MACE-MPA-0 (machine-learned potential) predicts that NiSi (Pmmn) (at p = 8 GPa) (remark: doubtful: it relaxed to a cell whose proportions differ from the given one's by over 8%) has an average volume per atom of 11 Å3/atom. Experiment gives NiSi (Pnma) at ambient pressure a volume of 12.15 Å³/atom (diffraction). DFT (PBE) predicts that BaMoP2O8 (C2/m) (+1.6% biaxial strain in the (001) plane, other dimensions held) (remark: doubtful: differences from other cells or methods may come from unequal k-meshes, smearings or other settings) has a maximum local spin moment of 1.570 Bohr magnetons. When BaMoP2O8 (C2/m) is measured, the ordered moment is 1.42 μB (for Mo, with a calculated covalent form factor, at 1.5 K, by neutron diffraction, on a powder). CHGNet 0.3.0 (machine-learned potential) predicts that PtNiSi2 (Pmn21) has an average volume per atom of 14 Å3/atom. SevenNet-0 (machine-learned potential) gives Ti₂Si₃C₅ (P3m1) a lowest ω_opt(Γ) (< 0 if imaginary) of 64.58 cm-1. vdW-DF-cx predicts that GeSi6C7 (R3m) (remark: doubtful: it includes the strain energy of another functional's geometry) has a ΔH_f of 0.6 eV per atom. DFT-LDA predicts that SnSSe (P3m1) (10% unlike-species pairs, P3m1 ordering) (remark: doubtful: it includes the strain energy of another functional's geometry) has a ΔH_f of -0.4 eV per atom. revTPSS predicts that face-centered cubic Y has a bulk modulus of 40 GPa. In the lab, Y (P63/mmc) shows a bulk modulus of 41.2 GPa (298 K). DFT (r2SCAN) predicts that RhRu₁₁ (Amm2) ((010) in-plane biaxial strain of -1.2%) has a density of electronic states g(E) within roughly 0.4 eV on either side of the Fermi level of 0.785 states/eV per atom and an average in-plane stress (σ_xx + σ_yy)/2 (tensile > 0) of -8.719 GPa. r²SCAN+rVV10 predicts that WMoSe2Te2 (P3m1) (remark: doubtful: it includes the strain energy of another functional's geometry) has a ΔH_f of -0.4 eV per atom. DFT (PBE) gives ZrGeSiN₄ (Pm) an average distance from the Zr site to its 4 nearest neighbors of 2.042 angstrom. GW (G₀W₀@PBE) predicts that InGaAlP3 (Cm) (+1.5% biaxial strain in the (100) plane) has a calculated band gap E_g of 2.0 eV. DFT (PBEsol) predicts that ordered Cd₁.₅Mg₀.₅SnO₄ (Pm) ((100) in-plane biaxial strain of +2%) has an average volume per atom of 13 Å3/atom. PBE0@PBE predicts that NbNO (I4₁md) has a calculated band gap E_g of 3.0 eV. In the lab, NbNO (P21/c) shows an optical gap of 2.1 eV (at an unstated temperature, on a film). DFT (PBE) gives ordered In₀.₅Ga₀.₅N (Pmc2₁) (-1.5% uniaxial deformation along [001]) (remark: doubtful) an axial stress under uniaxial loading (tensile positive) of -3.376 GPa. DFT (PBEsol) gives a 2D sheet of Pb₃CdO₄ a mean nearest-neighbour distance of 2.232 angstrom, a distance between the outermost atomic planes of 2.401 angstrom, an a of 4.294 angstrom, a unit-cell parameter b of 7.730 angstrom and an average distance from the Pb site to its 4 nearest neighbors of 2.334 angstrom. PET-OMat-S+D3(BJ) (machine-learned potential) gives Cd₃PbSe₄ (Cm) a lowest ω_opt(Γ) (< 0 if imaginary) of 26.06 cm-1. WC predicts that Co₄MoTi (R3̄m) has a magnetic moment of 0.4 μB/atom. WC gives HfWGa6 (C2/m) a density of electronic states g(E) within roughly 0.2 eV on either side of the Fermi level of 0.368 states/eV per atom. GW (G₀W₀@PBEsol) predicts that BN (P-6m2) (+1% biaxial strain in the (0001) plane) has a calculated lowest direct band-gap energy E_dir of 6.016 eV. Measurements on BN (hexagonal (layered), P63/mmc) find a smallest direct gap of 6.42 eV (film, 300 K, photocurrent excitation spectroscopy). DFT-LDA predicts that Co₆FeMn (P4/mmm) (-2.4% [110] uniaxial strain, lateral dimensions fixed) has a mean nearest-neighbour distance of 2.340 angstrom, a smallest first-neighbour distance of iron of 2.340 angstrom and a maximum first-shell bond length around iron of 2.398 angstrom. DFT (PBE) gives AlGaNP (Pmm2) ((001) in-plane biaxial strain of +1%) an a of 3.545 angstrom, a unit-cell parameter b of 3.609 angstrom, a c-axis lattice parameter of 4.895 angstrom, a calculated density of 3.757 g/cm^3, a mean nearest-neighbour distance of 2.091 angstrom and a smallest first-neighbour distance of phosphorus of 2.296 angstrom. LAK predicts that ordered Ta₀.₅Nb₀.₅N (P2/m) (at p = 6 GPa) has an average volume per atom of 11 Å3/atom. DFT (PBE) gives Pr2Mn2In (Cmce) a ΔH_f of 0.1 eV per atom. hybrid DFT (HSE06) predicts that TiO₂-II has a calculated band gap E_g of 4.0 eV. When TiO2 (Pbcn) is measured, the band gap is 3.18 eV (powder, nanostructure, valence-loss EELS and UV-VIS diffuse reflectance).